formula; symmetry; system; method; remark; result; experiment
(001)-oriented monoclinic NbO4Ti surface; #14; 7.6 Å thick; GGA-PBE; doubtful; largest spin moment on one atom 0.515 μB; -
HgSe; -; (110) film, about 9 Å thick, with S for the outermost Se; WC; -; ionization energy 5.52 eV; -
trigonal As2Ga2InP; #156; Si_Ga defect (next to 1 As and 3 P), on 1 of 8 sublattice sites; r²SCAN; doubtful; substitution energy 1.54 eV; -
(10-10)-oriented rhombohedral C2MoV surface; #166; 3.5 Å thick; vdW-DF-cx; doubtful: it includes the strain energy of another functional's geometry; surface energy 2.95 J/m2; -
(010)-oriented monoclinic AlAsGa2P2 surface; #8; 3.9 Å thick; revPBE+D3(BJ); -; theoretical band gap 1.94 eV; -
monoclinic Bi2Sb4Se3Te6; #12; two-dimensional structure, 1L; PET-OMAD-S (machine-learned potential); doubtful: it includes the strain energy of another functional's geometry; formation energy -0.20 eV/atom; -
monoclinic Hf3S3Se5Ta; #6; two-dimensional structure, 1L; vdW-DF-cx; -; work function 5.23 eV; -
(11-20)-oriented trigonal GeSi2 surface; #156; slab thickness 3.9 Å, H-passivated; GGA-PBEsol; -; electron affinity 2.89 eV; -
(101)-oriented alpha-cristobalite silica surface; #92; 8.0 Å thick; LDA; -; surface energy 1.03 J/m2; SiO2 (amorphous): mean surface energy = 0.26 J/m² (siloxane (Si-O-Si) surface)
(100)-oriented tetragonal O4TiV surface; #119; 7.5 Å thick; CHGNet 0.3.0 (machine-learned potential); -; surface energy 0.38 J/m2; -
monoclinic N2ScY; #12; -; GGA-PBEsol; -; formation energy -1.93 eV/atom; -
ZrTiCSe; R3m; -; GGA-PBEsol; -; "lattice constant a 3.355 Å; lattice constant c 18.15 Å"; -
monoclinic AlGa2InS6; #8; two-dimensional structure, 2 monolayers; PET-MAD-S 1.6+D3(BJ) (machine-learned potential); -; cleavage energy 0.48 J/m2; -
(10-10)-oriented wurtzite aluminum nitride surface; -; 8.1 Å thick; GGA-PBEsol; -; theoretical band gap 2.54 eV; bulk AlN (P63mc): band gap = 6.1 eV
(100)-oriented orthorhombic indium antimonide surface; #44; 16.8 Å thick; GGA-PBE; -; theoretical band gap 0.00 eV; bulk InSb (ZnS type, F-43m): band gap = 0.17 eV (298 K)
(111)-oriented L12 LaPb3 surface; #221; 8.6 Å thick; revPBE; -; theoretical band gap 0.00 eV; bulk LaPb3 (Pm-3m): band gap = 0 eV (a metal, no gap)
In3GaP4; R3m; Ge substituting for Ga, 1 in 4; PBEsol+D3; doubtful; "net spin moment of the cell 0.225 μB; largest spin moment on one atom 0.048 μB"; -
AgInI4; P2/m; sheet, 3 layers; GGA-PBE; -; ionization energy 5.53 eV; -
triclinic As4CaMgZn4; #2; As_i^{0} defect, supercell size: 30 atoms, reference: pure elements; MACE-MPA-0 (machine-learned potential); -; formation energy 1.69 eV; -
(100)-oriented O'3-sodium nickel oxide surface; -; 7.5 Å thick; vdW-DF-cx; doubtful; "density of states within about 0.2 eV of the Fermi level 0.360 states/eV per atom; spin polarisation near the Fermi level -51.24 %"; -
epsilon-indium monoselenide; -; two-dimensional structure, 3 monolayers; PBE+D3(BJ); -; "mean distance to the nearest neighbour 2.661 Å; height between the outermost atoms 21.99 Å; mean spacing of the layers 8.306 Å"; -
(100)-oriented orthorhombic ordered Hf0.5Zr0.5Si2 surface; #51; 7.3 Å thick; GGA-PBE; -; surface energy 1.50 J/m2; -
monoclinic AgCuNa2O4; #6; Cu_Ag^{0} defect, +0.5% biaxial strain in the (100) plane of the ordered structure, 32-atom supercell, referenced to the pure elements; GGA-PBE; doubtful; formation energy -1.30 eV; -
(0001)-oriented β-tin nitride surface; -; 8.6 Å thick; GGA-PBEsol; -; ionization energy 5.80 eV; Sn3N4 (Fd-3m): ionisation energy = 5.9 eV (film)